compound	space group	case	functional	remark	result	experimental value
3R-TiLiS2	-	-	DFT (PBE)	-	DOS near E_F (about ±0.2 eV) 0.550 states/eV per atom; average v_F 3.415 10⁵ m/s	-
FeHfSb	Pmc21, No. 26	-	DFT (PBE)	-	largest local magnetic moment (spin contribution) 1.240 μ_B	-
CrCuO2	C2/m, No. 12	under uniaxial strain of +2.4% in the [001] direction	DFT (PBEsol)	-	unit-cell parameter a 4.900 Å; cell length b 2.937 Å; lattice constant c 6.098 Å; calculated density 5.832 g/cm^3; mean NN distance 1.887 Å; smallest first-neighbour distance of oxygen 1.859 Å	-
GaInP2	Pmc21, No. 26	-	DFT (PBE)	-	hole effective mass m_h* harmonically averaged over directions 0.178 m0	-
C	-	atomically thin sheet, uniaxial strain ε_yy = +1%, y in-plane and ⊥ shortest lattice vector	rSCAN	-	workfunction 4.36 eV	-
Cu2AuCl3	P3m1, No. 156	-	DFT (PBEsol)	-	cell volume per atom 19.8 Å^3/atom	-
cubic BaZrO3	Pm-3m	-	GW (G₀W₀@LDA)	-	calculated minimum direct energy gap 5.020 eV	smallest direct gap = 4.89 eV (cubic perovskite, UV-visible transmittance)
Hg3Mg3BeS7	R3m, No. 160	-	DFT (LDA)	-	unit-cell parameter a 3.946 Å; lattice constant c 68.52 Å; calculated density 4.897 g/cm^3; mean NN distance 2.374 Å	-
CuPt-ordered AlGaAs2	-	under uniaxial strain of +1.5% in the [0001] direction	CHGNet 0.3.0 (machine-learned potential)	-	strain energy E_s 0.785 meV per atom; tension-positive uniaxial stress 0.580 GPa	-
AlGa3N4	Cm, No. 8	under biaxial strain of -3% in the (010) plane	DFT (PBE)	-	unit-cell parameter a 11.41 Å; cell length b 3.263 Å; lattice constant c 5.366 Å; calculated density 5.500 g/cm^3; mean NN distance 1.909 Å; smallest first-neighbour distance of aluminum 1.880 Å	-
ScAsSe2Te	-	atomically thin sheet	revPBE	doubtful	IP 4.55 eV	-
HfSnSi2O8	Pm	+3% biaxial strain in the (001) plane	HSE06@PBE	-	calculated minimum direct energy gap 4.172 eV	-
beta-PbO2	P42/mnm, No. 136	under uniaxial strain of +1.6% in the [110] direction	DFT (PBE)	-	cell volume per atom 15.0 Å^3/atom	unstrained PbO2 (P42/mnm): volume = 13.88 Å³/atom (diffraction)
Ni2AlAs	Pmn21	-	MACE-MPA-0 (machine-learned potential)	-	G_Hill 46.50 GPa; Hill Young's modulus E_H 124.8 GPa	-
Sb4S3Te3	Cm, No. 8	-	PBE+D3	-	cell volume per atom 29.0 Å^3/atom	-
PbSi4C5	I-4, No. 82	-	GFN1-xTB (tight binding)	-	effective mass of electrons 0.41 m0	-
Ga2SrP2	P63/mmc, No. 194	fixed CaGa2P2 cell	DFT (PBE)	-	mean NN distance 2.535 Å; average distance from the Sr site to its 6 nearest neighbors 2.988 Å	-
V2GdLaO6	P4/mmm, No. 123	-	DFT (PBE)	not the ground state; doubtful: a reported test of magnetic order or of stability may not show what is said of it	net magnetic moment μ 0.89 Bohr magnetons per atom	-
Hf2PbBaO6	Amm2, No. 38	-	DFT (PBE)	-	effective mass of electrons 0.92 m0	-
NbC	P-6m2, No. 187	-	DFT (PBE)	-	DOS near E_F (about ±0.2 eV) 0.835 states/eV per atom; average v_F 3.576 10⁵ m/s; G_Hill 97.18 GPa; Hill Young's modulus E_H 260.2 GPa; C11 453.0 GPa; C12 164.8 GPa	NbC (Fm-3m): shear modulus = 182 GPa, Young's modulus = 580 GPa
Mo2SSe3	P-3m1, No. 164	(0001) plane strained biaxially by +1.6%, remaining dimensions unchanged	PBE+D3(BJ)	-	mean NN distance 2.498 Å; smallest first-neighbour distance of molybdenum 2.426 Å; longest Mo–X distance (X = first-shell neighbor) 2.540 Å	-
MoW	Cmme, No. 67	-	PET-OMat-S (machine-learned potential)	without LO-TO splitting	highest Γ-point phonon frequency 245 cm-1	-
L12 Pt3Ag	Pm-3m	-	DFT (PBEsol)	-	calculated density 18.80 g/cm^3; mean NN distance 2.787 Å; unit-cell parameter a 3.941 Å; average distance from the Ag site to its 12 nearest neighbors 2.787 Å	a = 3.9 Å (AuCu3 I type (L1_2))
δ′-NbN	P63/mmc, No. 194	-	PET-OMAD-S (machine-learned potential)	-	cell volume per atom 10.4 Å^3/atom	volume = 10.55 Å³/atom (diffraction)